Task: estimate the GGA-PBEsol result for GaBPSb [P3m1] (at 1.5 GPa).
Answer: volume per atom 18.7 Å³ per atom

Task: estimate the GGA-PBEsol result for TiWIrAl [F-43m].
Answer: volume per atom 14.5 Å³ per atom

Task: estimate the GGA-PBEsol result for hcp zinc [P6$_{3}$/mmc] (under 8 GPa).
Answer: volume per atom 13.2 Å³ per atom
In experiments on Zn (P63/mmc) at ambient pressure, the volume is 15.21 Å³/atom (diffraction).

Q: What does GGA-PBEsol give for fluorite-type strontium chloride [Fm-3m]?
A: The volume per atom is 27.6 Å³ per atom.
When it is measured, the volume is 28.23 Å³/atom (diffraction).

Task: estimate the r²SCAN result for L12 Pt$_{3}$Y [Pm-3m].
Answer: volume per atom 17.2 Å³ per atom
When it is measured, the volume is 16.84 Å³/atom (diffraction).

Task: estimate the GGA-PBE result for rock-salt scandium nitride.
Answer: volume per atom 11.5 Å³ per atom
Experiment gives it a volume of 10.94 Å³/atom (diffraction).

Q: What does revPBE give for bcc barium (under 3 GPa)?
A: The volume per atom is 52.1 Å³ per atom.
When Ba (Im-3m) at ambient pressure is measured, the volume is 63.44 Å³/atom (300 K, diffraction).

Task: estimate the GGA-PBEsol result for RuPd3 [Pm-3m].
Answer: volume per atom 14.2 Å³ per atom

Task: estimate the PET-OMAD-S (machine-learned potential) result for tetragonal thallium indium diselenide.
Answer: volume per atom 27.1 Å³ per atom
Experimentally, it has a volume of 27.90 Å³/atom (diffraction).

Task: estimate the PBEsol+D3(BJ) result for Al$_{3}$P$_{2}$As [I-4m2].
Answer: volume per atom 20.8 Å³ per atom

Task: estimate the RPBE result for ordered Cd$_{0.5}$Zn$_{0.5}$S [P-4m2] (-1.2% (001) biaxial strain).
Answer: volume per atom 23.5 Å³ per atom

Q: What does Stillinger-Weber (force field) give for cadmium telluride [Cmc2$_{1}$]?
A: The volume per atom is 34.0 Å³ per atom.
In the lab, CdTe (F-43m) shows a volume of 34.01 Å³/atom (diffraction).